Computed values

In the lab, BaCu2O2 (I41/amd) shows a volume of 16.48 Å³/atom (diffraction). PBEsol gives BaCu2O2 (I4_1/amd) a cell volume per atom of 16.1 Å3/atom.

HSE06 gives a Pd atom occupying an Ir lattice site (site 1 of 3) in Sr2MgIr4Sb3 (C222) (1 in every 12 substituted) a substitution energy E_sub of -0.50 eV.

r²SCAN gives Sc10Ge4N3 (I4/mmm) a density of states N(E) averaged over approximately E_F ± 0.4 eV of 0.584 states/eV per atom.

PBEsol predicts that a thin film exposing the (010) face of Ta5Ru (t_film ≈ 14 Å, surface ∥ parent {110}_cubic, outermost Ta → Hf) has an avg. NN distance r_NN of 2.764 Å, a vertical distance between the top and bottom atoms of 11.63 Å and a substituent–host nearest-neighbor distance in the film of 2.730 Å.

r²SCAN predicts that a Cl atom occupying a Se lattice site in Zn3SSeTe (Imm2) (1 in every 5 substituted) has a substitution energy E_sub of 1.47 eV.

r²SCAN gives a C atom occupying a N lattice site (site 1 of 2) in Zr2Ti3RuN6 (C2/m) (4.17% C substitution) (remark: doubtful: the cells may differ in a second way, such as a distortion that only some of them made, so their differences needn't come from the stated change) a density of states N(E) averaged over approximately E_F ± 0.4 eV of 0.503 states/eV per atom.

r²SCAN predicts that BaPt2InSn(010) (P2_1/m) (thickness t = 4.7 Å) has a vacuum work function of 2.99 eV.

LDA gives the (11-20) surface of HfInSe2 (R3m) (3.6 Å film) a density of states N(E) averaged over approximately E_F ± 0.2 eV of 0.423 states/eV per atom.